Compound & Symmetry & Case & Functional & Remark & Result & lab value \\
\hline
TiHfSrBaO6 & No. 216 & (001)-plane biaxial strain: -2.4% & PET-MAD-S 1.6 (machine-learned potential) & - & energy relative to the unstrained structure 18.85 meV per atom; average in-plane stress (σxx + σyy)/2 (tensile > 0) -9.966 GPa & - \\
CSi11 & R3 & - & PET-OMat-S (machine-learned potential) & - & average volume per atom 18.3 Å^3/atom & - \\
SbNbCl4I4 & Pmmm & - & rev-vdW-DF2 & - & average volume per atom 31.8 Å^3/atom & - \\
wurtzite CdTe & No. 186 & (0001)-plane biaxial strain: +1% & HSE06@PBE & - & calculated band gap 1.26 eV & CdTe (wurtzite, P63mc): band gap 1.53 eV (nanostructure, micro-photoluminescence) \\
MoW7 & No. 12 & - & SevenNet-0 (machine-learned potential) & - & E_f -0.02 eV/atom & - \\
CrPdOSe & Pm & +1.6% uniaxial strain along [001] & LDA & - & maximum first-shell bond length around palladium 2.057 Å; average lateral strain -0.811 % & - \\
Ge5C & No. 189 & - & MACE-MPA-0 (machine-learned potential) & without LO-TO splitting & maximum zone-center phonon frequency (no LO-TO splitting) 739 1/cm & - \\
AlY2ScO6 & No. 146 & - & SevenNet-l3i5 (machine-learned potential) & - & average volume per atom 12.4 Å^3/atom & - \\
Sb2SeTe2 & - & nanosheet, biaxially strained in plane by +1.2% & PET-OMat-S (machine-learned potential) & - & energy relative to the unstrained structure 1.979 meV per atom; mean normal membrane stress (tension positive) 0.818 N/m & - \\
Cu7MnSb4 & No. 38 & - & PET-OMat-S (machine-learned potential) & - & average volume per atom 16.6 Å^3/atom & - \\
NaAsF6 & No. 225 & - & rev-vdW-DF2 & - & effective mass of electrons 0.95 m_0 & - \\
ZnAg2GeS4 & No. 121 & - & HSE06@PBE & - & calculated min. direct gap 1.655 eV & band gap 2.5 eV (tetragonal) \\
Ru3MoNb2Si3 & No. 38 & - & PET-OMAD-S (machine-learned potential) & - & average volume per atom 14.2 Å^3/atom & - \\
NbTiGe2Si2 & No. 22 & - & PET-OMAD-S (machine-learned potential) & without LO-TO splitting & maximum zone-center phonon frequency (no LO-TO splitting) 368 1/cm & - \\
Ni2SiO4 & No. 227 & (001)-layered antiferromagnetic order & PBE+U & - & magnetic moment 0.00 μ_B/atom & - \\
NbZrSi2 & No. 47 & - & PBEsol & - & E_f -0.50 eV/atom & - \\